CrTiCN (R3m), -3% biaxial strain in the (0001) plane | PBEsol (remark: doubtful) | largest local magnetic moment (spin contribution) 0.653 μB
hafnium zirconium oxide HfZrO₄ (No. 7) | PBE | conduction-band effective mass 1.63 mₑ
karrooite (MgTi₂O₅) (No. 63) | PBEsol | length of lattice vector a 3.721 angstrom | b-axis lattice constant 9.707 angstrom | cell length c 9.991 angstrom | density ρ 3.682 g/cc | average nearest-neighbor distance ⟨d_NN⟩ 1.884 angstrom | minimum first-shell distance around O 1.801 angstrom [experiment: a = 3.745, b = 9.749, c = 9.991 Å (powder XRD, on the paper's own axes), density 3.58 g/cm³]
Al2Ru (Fm-3m) | PET-OMat-S (machine-learned potential) | volume per atom 16.8 A^3/atom
bismuth phosphide BiP (No. 160) | PBEsol | volume per atom 24.8 A^3/atom
hafnium zirconium oxide HfZr₃O₈ (No. 121) | HSEsol | calculated E_g (direct) 5.809 eV
InSbSTe₂ (No. 160) | PET-OMat-S+D3(BJ) (machine-learned potential) (remark: without LO-TO splitting) | maximum zone-center phonon frequency (no LO-TO splitting) 214 cm-1
YScSi₂O₇ (No. 15), ordered, space group C2, 33% unlike pairs | r²SCAN | total energy with respect to the C2 configuration with 100% unlike-atom pairs 21.78 meV/atom
In2SeS (P-6m2) | MACE-MPA-0+D3(BJ) (machine-learned potential) | volume per atom 28.7 A^3/atom
1T-SnSe₂, (0001)-plane biaxial strain: -1% | LDA (remark: without LO-TO splitting) | maximum zone-center phonon frequency (no LO-TO splitting) 250 cm-1
MoWSSe₃ (No. 156), ε = +3% along [0001], all other strain components zero | GFN1-xTB (tight binding) (remark: doubtful: it relaxed to a cell whose proportions differ from the given one's by over 8%) | harmonic average of the effective mass of holes over crystal directions 1.115 mₑ | total energy per atom referenced to zero strain 3.664 meV/atom | uniaxial stress (tension positive) 1.896 GPa
NbWSe₂Te₂ (No. 156), (0001)-plane biaxial strain: +3% | optB88-vdW | mean density of states in a window of roughly ±0.2 eV centred on E_F 0.598 states/eV per atom | total energy per atom referenced to zero strain 21.25 meV/atom | mean biaxial stress (tension positive) 4.322 GPa
YScIn2N4 (Pm), +1.5% biaxial strain in the (001) plane | r²SCAN | harmonic average of the effective mass of holes over crystal directions 0.688 mₑ | total energy per atom referenced to zero strain 6.914 meV/atom | mean biaxial stress (tension positive) 5.885 GPa
NbTiO4 (Pmn21) | PW91 (remark: doubtful) | mean density of states in a window of roughly ±0.4 eV centred on E_F 0.427 states/eV per atom
zinc blende CdS (No. 216), ε = +2% along [111], all other strain components zero | AM05 | total energy per atom referenced to zero strain 2.929 meV/atom | uniaxial stress (tension positive) 1.819 GPa
lead tin titanium oxide Pb₂SnTiO₆ (No. 123) | PBE | density ρ 8.459 g/cc | average nearest-neighbor distance ⟨d_NN⟩ 2.156 angstrom | length of lattice vector a 4.060 angstrom | cell length c 8.061 angstrom | average distance from the Pb site to its 12 nearest neighbors 2.864 angstrom
In6WO12 (R-3), +1.5% biaxial strain in the (0001) plane | LDA | harmonic average of the effective mass of holes over crystal directions 5.234 mₑ
scandium lutetium aluminum oxide Sc₂LuAlO₆ (No. 187) | vdW-DF-cx | calculated energy gap 3.38 eV
cesium zirconium phosphide CsZr₂P₂ (No. 139) | MS2 (remark: doubtful: it includes the strain energy of another functional's geometry) | ΔE_f -0.84 eV/atom
In2Ga2P3Sb (Amm2), Amm2 order | PBE | calculated energy gap 0.00 eV
Y2Pd2Pb (P4/mbm), -0.5% uniaxial strain along [001] | PBEsol | volume per atom 21.8 A^3/atom [experiment: unstrained Y2Pd2Pb (P4/mbm): volume 21.95 Å³/atom (diffraction)]
Sb₂S₃ (No. 166), +2.4% equibiaxial strain in (0001), other strain components zero | PET-OMat-S+D3(BJ) (machine-learned potential) | total energy per atom referenced to zero strain 8.744 meV/atom | mean biaxial stress (tension positive) 2.366 GPa
Al₅P₂As₂Sb (No. 119), fixed Ga₅P₂As₂Sb cell | PBEsol | calculated E_g (direct) 0.882 eV
Fe7Co5Ni2 (P2/m), +2% biaxial strain in the (001) plane, other dimensions held | PBEsol | net magnetization 2.07 μB per atom